We ran r2SCAN+D3(BJ) on Ti4LaSr2NaO12 [No. 111] (under biaxial strain of +0.8% in the (001) plane) and found that its average volume per atom is 11.8 Å³ per atom. When Zn2SeTe [No. 115] is calculated with PBE+D4 (remark: without LO-TO splitting), the maximum zone-center phonon frequency (no LO-TO splitting) is 196 cm^-1. We ran GLLB-SC on NaLiTaNbO6 [R3] and found that its electron band mass is 1.69 m_e. When AlB5P6 [No. 38] is calculated with PBE+D3(BJ), the heat of formation is 0.15 eV per atom. We ran DFT-PBE on Mn3Ta3Sb2 [No. 25] and found that its average volume per atom is 16.7 Å³ per atom. When Fe3Rb3Cs2O6 [No. 122] is calculated with DFT-r2SCAN, the net magnetization is 0.21 μB per atom. We ran DFT-PBE on CaMnFeP2 [I-4m2] and found that its DOS near EF (about ±0.2 eV) is 0.847 states/eV per atom. We ran SevenNet-l3i5 (machine-learned potential) on zinc-blende gallium antimonide [No. 216] (+2% (001) biaxial strain, out-of-plane dimension fixed) (remark: without LO-TO splitting) and found that its maximum zone-center phonon frequency (no LO-TO splitting) is 169 cm^-1. In the lab, GaSb (F-43m) shows a highest zone-centre phonon of 226 cm⁻¹ (by Raman scattering, on a bulk sample). When an atomically thin sheet of ZrSeTe is calculated with DFT-PBEsol, the average nearest-neighbor distance ⟨dNN⟩ is 2.737 Å, the height difference Δz between the highest and lowest atoms is 3.375 Å, the lattice parameter along the a axis is 3.812 Å and the ⟨d⟩ from the Zr site to its 6 NNs is 2.778 Å. When NbLi2PO6 [No. 146] is calculated with mBJ, the electron band mass is 2.60 m_e. When benitoite (TiBaSi3O9) (under biaxial strain of -1% in the (10-10) plane) is calculated with DFT-r2SCAN, the average volume per atom is 13.3 Å³ per atom. Experiment gives unstrained TiBaSi3O9 (P-6c2) a volume of 13.31 Å³/atom (diffraction). When Al2In2N3As [No. 6] (+1.12% [100]/[010] shear strain) is calculated with DFT-PBEsol, the strain-induced change in total energy is 0.269 meV per atom and the τ is 0.503 GPa. We ran WC on WMoN2 [P3m1] and found that its DOS near EF (about ±0.2 eV) is 0.646 states/eV per atom. When antimony sulfobromide [No. 62] is calculated with PET-OMat-S+D3(BJ) (machine-learned potential), the lowest zone-center optical phonon frequency (negative if imaginary) is 28.45 cm^-1. When Zn5Hg2CdTe8 [No. 6] is calculated with DFT-PBE, the electron band mass is 0.07 m_e. We ran HSE06@PBE on Ga2AlP3 [Cmc21] (+2.4% biaxial strain in the (100) plane, other dimensions held) and found that its theoretical electronic band gap is 2.13 eV.